Bi2Hg3S2Cl8 (C2/m): theory against experiment

Volume
- lab: 26.40 Å³/atom (293 K, diffraction)
- calculated, vdW-DF2: 29.77 Å³/atom
- calculated, rev-vdW-DF2: 26.95 Å³/atom
- calculated, LAK: 28.34 Å³/atom
- calculated, PBE0: 27.92 Å³/atom
- calculated, r2SCANh: 27.31 Å³/atom
- calculated, LDA: 24.02 Å³/atom
- calculated, B3LYP: 29.9 Å³/atom
- calculated, r²SCAN: 27.36 Å³/atom
- calculated, r2SCAN-L: 27.38 Å³/atom
- calculated, PBE: 28.57 Å³/atom
- calculated, r2SCAN+D4: 26.73 Å³/atom
- calculated, MS2: 27.19 Å³/atom
- calculated, r2SCAN0: 27.23 Å³/atom
- calculated, HSE06: 27.92 Å³/atom

Band gap
- lab: 3.26 eV (optical measurement)
- calculated, rev-vdW-DF2: 2.85 eV
- calculated, PBE: 2.77 eV
- calculated, B3LYP, on the r2SCAN+rVV10 structure: 4.36 eV
- calculated, r2SCANh, on the r2SCAN+rVV10 structure: 4.03 eV
- calculated, LC-ωPBE, on the r2SCAN+rVV10 structure: 8.96 eV
- calculated, PBEsol: 2.91 eV
- calculated, DD-RSH-CAM with spin-orbit coupling, on the r2SCAN+rVV10 structure: 4.22 eV
- calculated, B3LYP: 3.90 eV
- calculated, LDA: 2.74 eV
- calculated, r²SCAN: 3.29 eV
- calculated, HSE06: 3.92 eV
- calculated, vdW-DF3-opt2: 2.87 eV
- calculated, r2SCAN0+D4: 5.01 eV
- calculated, PBE+D3: 2.99 eV